DFT results

[DFT (PBE)] W2PtNi (space group Pmmm): largest Ni–ligand distance in the first coordination shell = 2.729 angstrom
[revTPSS] ZrO2 (space group Pca21), +3% uniaxial strain along [010]: calculated smallest valence-to-conduction band gap at the same k-point = 4.048 eV; vs expt.: unstrained ZrO2 (monoclinic, P21/c): smallest direct gap 5.3 eV (electron energy loss spectroscopy)
[PBE+D3(BJ)] BiSbTe3 (space group R3m, No. 160), +1.5% [1-100] uniaxial strain: volume per atom = 32.7 Å³ per atom
[DFT (PBEsol)] ZnCd3SSe3 (space group Cm, No. 8), ε_biax = +2% in the (001) plane: volume per atom = 26.2 Å³ per atom
[DFT (PBE)] spinel SnZn2O4 (space group Fd-3m, No. 227) (remark: doubtful: it includes the strain energy of another functional's geometry): formation energy from the elements = -1.51 eV atom⁻¹
[PET-OMat-S (machine-learned potential)] luzonite-type GaIn3As4 (space group P-43m, No. 215): volume per atom = 28.1 Å³ per atom
[r²SCAN+rVV10] AlMo3C2 (space group P63/mmc, No. 194): density of states within about 0.4 eV of the Fermi energy = 0.709 states/eV per atom
[MACE-MPA-0 (machine-learned potential)] Ba2SmPaO6 (space group Fm-3m): bulk elastic modulus = 117 GPa
[DFT (PBEsol)] Sn2GeSi (space group Pmm2, No. 25), ε_biax = -1.5% in the (001) plane: largest Sn–ligand distance in the first coordination shell = 2.755 angstrom, lattice strain perpendicular to the (001) planes = 1.347 %
[HSE06 hybrid DFT] LaSc2N3 (space group P-3m1) (remark: doubtful: the step to a band edge, which was taken from another method's bands, may not hold here): calculated smallest valence-to-conduction band gap at the same k-point = 1.004 eV
[DFT (PBE)] In2TeS (space group R-3m, No. 166): density of states within about 0.2 eV of the Fermi energy = 0.521 states/eV per atom, mean carrier speed at the Fermi energy = 6.894 10⁵ m/s
[MACE-MPA-0 (machine-learned potential)] ZrNbO4 (space group P-4m2, No. 115): volume per atom = 11.3 Å³ per atom
[DFT (PBE)] AlB5N6 (space group P3m1), -1% uniaxial strain along [1-100]: volume per atom = 6.7 Å³ per atom
[DFT (PBEsol)] 2H-SiC, +1.2% [1-100] uniaxial strain: energy relative to the unstrained structure = 2.163 meV per atom, applied uniaxial stress (σ > 0 for tension) = 5.629 GPa
[SevenNet-0 (machine-learned potential)] SnO2 (space group P6222, No. 180): structural energy difference relative to the C2221 form = 33.34 meV per atom
[DFT (PBE)] GaInN2 (space group Cm, No. 8), -1.6% [100] uniaxial strain: electron effective mass = 0.05 m0
[SevenNet-0 (machine-learned potential)] Hf2NbTiO8 (space group P-42m), -1.5% biaxial strain in the (001) plane: volume per atom = 10.7 Å³ per atom
[rev-vdW-DF2] WSbI (space group P-6m2, No. 187), 4.5 GPa: cell length a = 3.324 angstrom, lattice parameter c = 14.15 angstrom, crystallographic density Dx = 10.61 g/cc, average nearest-neighbor distance = 2.782 angstrom, shortest W–neighbor distance in the first coordination shell = 2.767 angstrom, largest W–ligand distance in the first coordination shell = 2.796 angstrom
[DFT (PBE)] AlInSe3 (space group P63/mmc, No. 194): crystallographic density Dx = 5.026 g/cc, average nearest-neighbor distance = 2.587 angstrom, cell length a = 4.217 angstrom, lattice parameter c = 16.25 angstrom, d_avg (Se site to first-shell neighbours) = 2.684 angstrom
[DFT (PBE)] In7P5As2 (space group R3m, No. 160), ε_biax = +0.5% in the (0001) plane: energy relative to the unstrained structure = 0.493 meV per atom, mean biaxial stress (tension positive) = 0.590 GPa
[r²SCAN+SOC] Sn2Cu2Th (space group P4/nmm, No. 129), ε_biax = +1% in the (001) plane (remark: doubtful): density of states within about 0.2 eV of the Fermi energy = 0.297 states/eV per atom
[r2SCAN meta-GGA] MoRu (space group Cmmm, No. 65): density of states within about 0.2 eV of the Fermi energy = 0.964 states/eV per atom
[SevenNet-l3i5 (machine-learned potential)] YAgSe2 (space group P3m1, No. 156): formation energy from the elements = -1.09 eV atom⁻¹
[HSEsol] DyPtBi (space group F-43m): net spin moment = 1.66 μB per atom
[r2SCAN meta-GGA] CuPbK2Cl6 (space group Fm-3m, No. 225), at the lattice parameters of K2PbCuBr6: average nearest-neighbor distance = 2.850 angstrom, average distance from the Cl site to its 2 nearest neighbors = 2.728 angstrom
[DFT (PBEsol)] TiZr2N3 (space group P-3m1, No. 164), ε_biax = -1% in the (0001) plane: lattice strain perpendicular to the (0001) planes = 0.874 %
[SCAN] Au3Cd (space group Pm-3m), at 12 GPa: volume per atom = 16.4 Å³ per atom; vs expt.: Au3Cd (P4/mmm) at ambient pressure: volume 17.46 Å³/atom (diffraction)
[DFT (PBE)] Pb4S2SeTe (space group Cmmm) (remark: doubtful: the gap is so narrow that the bands may be crossed or inverted): calculated VBM–CBM gap = 0.12 eV
[DFT (PBEsol)] GeSiO4 (space group Cmmm, No. 65), ε_biax = -3% in the (001) plane: energy relative to the unstrained structure = 24.91 meV per atom, mean biaxial stress (tension positive) = -15.88 GPa
[DFT (PBE)] β-AlLi, +3% [001] uniaxial strain: volume per atom = 16.2 Å³ per atom
[DFT (PBEsol)] TiBr3, atomically thin sheet, uniaxially strained by -0.75% along a shortest lattice vector: calculated VBM–CBM gap = 0.00 eV
[DFT (PBE)] Al2GaInSc8N12 (space group P-1, No. 2) (remark: without LO-TO splitting): top zone-centre optical mode = 685 1/cm